Calculated properties

DFT (PBE) gives LuSc(BO₃)₂ (space group R3̄, #148) a formation enthalpy of -3.03 eV atom⁻¹.
DFT (r2SCAN) gives RbFe₂As₂ (space group I4/mmm, #139) a maximum on-site magnetic moment of 2.96 Bohr magnetons and a Js of 0.00 T.
DFT (PBEsol) gives CrO(SO₄) (space group C2/c, #15) a bandwidth W of the frontier d states of 2.65 eV, a magnitude of the largest tight-binding hopping matrix element of the frontier d bands of 0.531 eV and an on-site energy spread within the frontier d manifold of 1.65 eV.
PBE-1/2 gives yttrium orthoaluminate (space group Pnma, #62) a direct–fundamental gap difference E_dir − Eg from PBE-based DFT-1/2 of 0.00 eV.
DFT (r2SCAN) predicts that TiNiP (space group Pnma, #62) has a formation enthalpy of -1.13 eV atom⁻¹.
DFT (PBE) predicts that potassium tetrachloroborate (space group Pmn2₁, #31) has a calculated energy gap of 5.57 eV.
hybrid DFT (HSE06) predicts that NaScP₂S₆ (space group Fdd2, #43) has a calculated smallest direct gap of 3.81 eV.
r2SCAN+rVV10 gives palladium trichloride (space group Immm, #71) a net magnetization of 0.00 μB per atom.
hybrid DFT (HSE06) gives NaLi₂N (space group R3̄m, #166) a calculated smallest direct gap of 0.50 eV.
r2SCAN+U predicts that MnMo₂O₇ (space group P6₃/m, #176) has a mean atomic volume of 19.6 Å³ per atom.
HSE06+D3 predicts that Cu₄TiSe₄ (space group P4̄3m, #215) has a formation enthalpy of -0.57 eV atom⁻¹.
r2SCAN+rVV10 gives LuYN₂ (space group P4/mmm, #123) a net magnetization of 0.00 μB per atom.
DFT (PBE) gives MgV7H8 (space group Fm-3m) a theoretical density of 5.11 g/cm3, an energy relative to the most stable decomposition products of 70 meV atom⁻¹, an atomization energy per atom of 3.69 eV atom⁻¹ and a DOS at EF of 0.56 per eV per atom.
DFT (PBE) gives CeTc₄P₂ (space group Cmmm, #65) a theoretical density of 8.85 g/cm3, an energy relative to the most stable decomposition products of -70 meV atom⁻¹, an atomization energy per atom of 6.30 eV atom⁻¹ and a DOS at EF of 0.76 per eV per atom.
DFT (r2SCAN) predicts that Sm₂Mo₂O₇ (space group Fd3̄m, #227) (remark: 4f moments left out) has a maximum on-site magnetic moment of 1.16 Bohr magnetons, a Js of 0.33 T, an absolute value of the spin polarization at EF of 100 % and an E(lowest non-FM order) − E(FM) of 51 meV per magnetic atom.
the Bethe-Salpeter equation (on r2SCAN's bands) gives Li₄AgI₅ (space group I4̄, #82) a BSE binding energy of the lowest singlet exciton of 0.743 eV, an energy separation from S1 to the first bright excitonic state of 0.000 meV, a splitting between the lowest singlet and the first non-dark singlet of 0.000 meV, a first bright exciton's total oscillator strength of 4.55 per nm³, an oscillator strength of the first bright exciton along its strongest polarization direction of 6.8 per nm³ and an energy of the lowest singlet exciton relative to the lowest triplet of 474.7 meV.
DFT (r2SCAN) predicts that CoFeO(AsO4) (space group C2/c) has a theoretical density of 4.76 g/cm3, an energy relative to the most stable decomposition products of 28 meV atom⁻¹ and an atomization energy per atom of 4.72 eV atom⁻¹.
DFT (r2SCAN) predicts that RbLiFeTe2 (space group I-4m2) has a net magnetization of 0.00 μB per atom.
r2SCAN+rVV10 gives Ba₆PtI₁₀ (space group P1̄, #2) a formation enthalpy of -1.81 eV atom⁻¹.
DFT (r2SCAN) gives CaBeO₂ (space group Pna2₁, #33) a formation enthalpy of -2.93 eV atom⁻¹.
hybrid DFT (HSE06) gives Cu₂GaAlTe₄ (space group I4̄, #82) a calculated smallest direct gap of 1.71 eV. As measured, Cu2GaAlTe4 (alloy, I-42d) has a band gap of 1.65 eV (film, optical absorption).
r2SCAN+rVV10 gives Cs₃Sn₂O₃Br (space group P3̄m1, #164) a net magnetization of 0.00 μB per atom.
DFT (r2SCAN) predicts that La2FeReN5 (space group P4/mcc) has a formation enthalpy of -0.92 eV atom⁻¹.
DFT (r2SCAN) gives Zn3MnS4 (space group I-42m) a formation enthalpy of -1.00 eV atom⁻¹.